Calculated properties

Crystal	Symmetry	Case	Theory	Result	experimental value
GeO₄Sr₂	P2₁/c, #14	-	DFT (r2SCAN)	theoretical band gap 4.50 eV	-
Fe₂LuO₆Sc	P3, #143	-	hybrid DFT (HSE06)	theoretical band gap 3.02 eV	Lu0.5Sc0.5FeO3 (alloy, hexagonal, P63cm): band gap 1.75 eV (300 K, UV-Vis absorption)
BiGaSn	Pnma, #62	-	r²SCAN+rVV10	ratio of the second-greatest to the greatest of the three principal plasma energies 0.80; share of sunlight that a flat surface absorbs 19 %; transmittance of daylight through a film 200 nm thick 0.00 %; plasmonic quality −ε1/ε2 at 555 nm 1.21; reflectance at 555 nm 80 %; contrast of the reflectance between polarisations at 555 nm 8 points	-
MgO₁₀P₂Ti₂	P2₁/c, #14	-	hybrid DFT (HSE06)	net moment 0.00 μB/atom	-
In2PbSe	I-42d	-	r²SCAN+rVV10	energy of formation -0.20 eV/atom	-
Bi₃InO₁₆Ta₄	P1, #1	-	DFT (r2SCAN)	density 9.06 g/cm³; cohesive energy 6.05 eV/atom	-
AgBiTe₂	I-42d, #122	-	r²SCAN+rVV10	density 6.31 g/cm³; energy above competing phases 184 meV/atom; cohesive energy 2.69 eV/atom	AgBiTe2 (phase not stated): density 8.14 g/cm³ (X-ray density)
lithium niobate-type MgO₃Ti	-	-	DFT (r2SCAN)	lattice thermal conductivity in its best direction at 300 K by the Boltzmann equation in r2SCAN 12.72 W/(m K)	-
inverse Heusler CoFe₂Ga	-	transition: Curie	r²SCAN linear response	mean-field Curie temperature by linear response 1684 K; Curie-Weiss temperature by linear response 1486 K; magnon bandwidth by linear response 910 meV; spin-wave stiffness by linear response 514 meV Å²	-
O₉SrTa₇	P4/mmm, #123	-	the Boltzmann equation for a metal (r²SCAN, scaled by Ziman's formula, with PBEsol's spin-orbit correction)	phonon-limited resistivity at 77 K by Ziman's formula in r2SCAN, with any correction for spin-orbit coupling 5.81 μΩ cm	-
MgIn2GeN4	I-42m	-	DFT (r2SCAN)	lattice thermal conductivity in its best direction at 300 K by the Boltzmann equation in r2SCAN 63.94 W/(m K)	-
Ba₃Ge₂P₄	P2₁/c, #14	-	DD-r²SCANH with spin-orbit coupling	excess of the least direct gap over the band gap by DD-r2SCANH 0.10 eV	-